compound, space group, case, method, remark, theoretical band-gap energy [eV], experiment
BaNi2Ga2, I4/mmm, -, HSEsol, -, 0.00, -
Cs2SeCl6, Fm-3m, "(110) surface, 3.6 Å film", hybrid DFT (HSE06), -, 3.91, -
WSSe, "Pmma, #51", "atomically thin sheet, 4-layer stack", HSE06+D3(BJ), -, 1.57, "WSSe (P3m1): optical gap 1.84 eV (film, 1 layer, photoluminescence band centre)"
Lu4Te3S4, C2/m, -, DFT (PBEsol), -, 1.18, -
(001) Al2NiSc surface, "Cmcm, #63", 10.0 Å thick layer, r2SCAN+rVV10, -, 0.00, -
Co2MgO3, "Immm, #71", -, DFT-LDA, not the ground state, 0.00, -
TaNbGe2Sb2, "P4mm, #99", -, MGGAC, -, 0.00, -
(0001) WTa3 surface, "R-3m, #166", 3.8 Å thick layer, DFT (r2SCAN), -, 0.00, -
(101) Au4Pt surface, "I4/m, #87", 10.3 Å thick layer, DFT (PBEsol), -, 0.00, -
Sc3TiIr4, P4/mmm, -, HISS, -, 0.00, -
(311) L1₂-ordered AgPt3 surface, -, 5.9 Å thick layer, hybrid DFT (HSE06), -, 0.00, -
NiBa2SbO6, "Fm-3m, #225", -, optB88-vdW, -, 0.00, -